{"formula": "ordered Sn0.5Ge0.4Si0.1", "sg": "Imm2", "xc": "GFN1-xTB (tight binding)", "Debye characteristic temperature from elastic data [K]": 213.3}
{"formula": "Sr3BiO", "sg": "Pm-3m", "xc": "PET-OMAD-S (machine-learned potential)", "remark": "without LO-TO splitting", "highest optical phonon frequency at Γ [cm^-1]": 243}
{"formula": "Lu2CCl2", "sg": "R-3m", "xc": "N12-SX", "calculated minimum vertical band gap [eV]": 1.624}
{"formula": "CrF6", "sg": "R-3", "case": "at 4 GPa", "xc": "DD-RSH-CAM", "calculated minimum vertical band gap [eV]": 5.003}
{"formula": "La2Au", "sg": "P-3m1", "xc": "r2SCAN", "E_f [eV/atom]": -0.43}
{"formula": "CaIr2O6", "sg": "P-31m", "xc": "PBEsol", "elastic stiffness constant C13 [GPa]": 67.37, "elastic stiffness constant C33 [GPa]": 91.48, "elastic stiffness constant C44 [GPa]": 41.81, "largest atomic spin magnetic moment [Bohr magnetons]": 0.459, "Poisson's ratio from the Hill-averaged bulk and shear moduli": 0.323, "speed of sound (longitudinal, polycrystalline) [km/s]": 4.572}
{"formula": "Ba2SrRuO6", "sg": "I4/m", "case": "-0.5% biaxial strain parallel to (001)", "xc": "PBEsol", "remark": "not the ground state", "softest optical mode frequency at q = 0 (negative if unstable) [cm^-1]": 42.54}
{"formula": "MgTa2O6", "sg": "P42/mnm", "xc": "HSE06", "calculated minimum vertical band gap [eV]": 4.484, "expt.": "band gap = 4.28 eV (absorption edge in optical transmission)"}
{"formula": "B33 HfNi", "xc": "HSE06", "remark": "doubtful: it includes the strain energy of another functional's geometry", "E_f [eV/atom]": -0.48, "expt.": "formation enthalpy = -96.6 kJ/mol (298 K, direct synthesis calorimetry)"}
{"formula": "TaNiB4", "sg": "Cmmm", "xc": "PBEsol", "remark": "without LO-TO splitting", "highest optical phonon frequency at Γ [cm^-1]": 1084}
{"formula": "ordered Cd0.75Zn0.25S0.75Te0.25", "sg": "Pm", "case": "+0.5% biaxial strain parallel to (010)", "xc": "HSE06", "calculated minimum vertical band gap [eV]": 1.629, "E_strain [meV atom⁻¹]": 0.358, "average in-plane stress (tensile positive) [GPa]": 0.438}
{"formula": "LaH2Br", "sg": "R-3m", "xc": "HSE06+D3", "softest optical mode frequency at q = 0 (negative if unstable) [cm^-1]": 40.53}
{"formula": "MgScNi", "sg": "Cmcm", "xc": "PBEsol", "speed of sound (longitudinal, polycrystalline) [km/s]": 5.596, "transverse wave speed cT in a polycrystalline solid [km/s]": 2.894, "Debye characteristic temperature from elastic data [K]": 375.1}
{"formula": "In3As2Sb", "sg": "P31m", "xc": "r2SCAN", "E_f [eV/atom]": -0.32}
{"formula": "ordered LiNaSe0.5Te0.5", "sg": "P4mm", "xc": "PBEsol", "softest optical mode frequency at q = 0 (negative if unstable) [cm^-1]": -141.4, "relative permittivity εr (electronic contribution, averaged over directions)": 5.323, "orientationally averaged refractive index in the long-wavelength limit": 2.307}
{"formula": "MgTi2Pd3", "sg": "P4/mmm", "xc": "PBEsol", "intrinsic resistivity at 300 K [μΩ-cm]": 29.9}
{"formula": "Y4SeS3Te2", "sg": "C2", "xc": "r2SCAN", "E_f [eV/atom]": -2.16}
{"formula": "IrRhZnGa", "sg": "F-43m", "xc": "r2SCAN", "intrinsic resistivity at 300 K [μΩ-cm]": 3.1}
{"formula": "B11 TiAg", "sg": "P4/nmm", "case": "+3.6% shear strain between [100] and [001]", "xc": "EAM (force field)", "softest optical mode frequency at q = 0 (negative if unstable) [cm^-1]": 80.86}
{"formula": "triclinic CaGe2O5", "case": "-2% biaxial strain parallel to (100)", "xc": "r2SCAN", "remark": "without LO-TO splitting", "highest optical phonon frequency at Γ [cm^-1]": 913}
{"formula": "Ni2Ge", "sg": "P63/mmc", "case": "-1% biaxial strain in the (11-20) plane", "xc": "PBEsol", "softest optical mode frequency at q = 0 (negative if unstable) [cm^-1]": 90.28}
{"formula": "TlMgAlI2Br4", "sg": "C2", "xc": "PBEsol", "calculated minimum vertical band gap [eV]": 2.900}
{"formula": "La2PdZnAs2O2", "sg": "P-4m2", "case": "under uniaxial strain of +1.6% in the [100] direction", "xc": "r2SCAN", "density of electronic states g(E) within roughly 0.2 eV on either side of the Fermi level [states/eV per atom]": 0.442}
{"formula": "Mn3CoSn8", "sg": "P422", "xc": "BEEF-vdW", "remark": "doubtful", "V/N [Å^3/atom]": 20.7}
{"formula": "Be2AsN3", "sg": "Cmc21", "xc": "r2SCAN", "transverse wave speed cT in a polycrystalline solid [km/s]": 6.133, "Debye characteristic temperature from elastic data [K]": 981.0}
{"formula": "Sn8Si7C", "sg": "R3m", "xc": "PBEsol", "softest optical mode frequency at q = 0 (negative if unstable) [cm^-1]": 25.39}
{"formula": "Ti3TaNb2W3Al3", "sg": "Imm2", "xc": "r2SCAN", "V/N [Å^3/atom]": 16.4}
{"formula": "CaO2", "sg": "Immm", "xc": "optB88-vdW", "V/N [Å^3/atom]": 13.0}
{"formula": "CsCl-type VRu", "case": "-1.5% biaxial strain parallel to (110)", "xc": "HSE06", "calculated bandgap [eV]": 0.00, "expt.": "unstrained VRu (CsCl type, Pm-3m): band gap = 0 eV (a metal, no gap)"}
{"formula": "Y3HfZr2P6", "sg": "C2/m", "xc": "PET-MAD-S 1.6 (machine-learned potential)", "E_f [eV/atom]": -1.67}
{"formula": "TaSi2", "sg": "Cmcm", "xc": "CHGNet 0.3.0 (machine-learned potential)", "remark": "without LO-TO splitting", "highest optical phonon frequency at Γ [cm^-1]": 394}
{"formula": "In2Ga3P3S3", "sg": "Pmm2", "xc": "MACE-MPA-0 (machine-learned potential)", "softest optical mode frequency at q = 0 (negative if unstable) [cm^-1]": 12.90}